When AlB₂N₃ (Fmm2, no. 42) is calculated with vdW-DF-cx, the computed bandgap energy is 2.8 eV.
When TlScS₂ (P6₃/mmc, no. 194) ((0001)-plane biaxial strain: +2%, cell clamped out of plane) is calculated with DFT-LDA, the computed bandgap energy is 0.7 eV. In the lab, unstrained TlScS2 (P63/mmc) shows a band gap of 1.51 eV (optical).
When Au3InSb (P2/m) is calculated with DFT-LDA, the computed bandgap energy is 0.0 eV.
When a sheet of BiSbSe3 (+1.2% biaxial strain in its plane) is calculated with HSE, the computed bandgap energy is 1.0 eV.
We ran HSE06@PBE on ZrGe₃O₈ (C222, no. 21) (-1% equibiaxial strain in (100)) and found that its computed bandgap energy is 4.3 eV.
We ran DFT-LDA on ordered Sn₀.₅Ge₀.₅ (R3̄m, no. 166) (+3% equibiaxial strain in (0001)) and found that its computed bandgap energy is 0.0 eV.
We ran HSE on rock-salt LiCl (Fm3̄m, no. 225) and found that its computed bandgap energy is 7.7 eV. As measured, LiCl (Fm-3m) has a band gap of 9.4 eV (rock salt, mostly low-temperature values).
When ordered SnS₀.₅Se₀.₂₅Te₀.₂₅ (Cmmm, no. 65) (using the Pb₄S₂SeTe cell parameters) is calculated with WC, the computed bandgap energy is 0.0 eV.
We ran HSE on TiSiC₂ (R3m, no. 160) and found that its computed bandgap energy is 2.1 eV.
When TaAl (Cmmm, no. 65) (using the WAl cell parameters) is calculated with DFT-LDA, the computed bandgap energy is 0.0 eV. In the lab, unstrained TaAl (phase not stated) shows a band gap of 0 eV (metallic, no gap).
We ran GW (G0W0 from PBE) on 4H-SiC (uniaxially strained by +0.8% along [11̄00]) and found that its computed bandgap energy is 3.0 eV. Measurements on unstrained SiC (4H, P63mc) find a band gap of 3.2 eV (298 K).
When Mo₃ReS₅Se₃ (P3m1, no. 156) is calculated with HSE, the computed bandgap energy is 0.0 eV.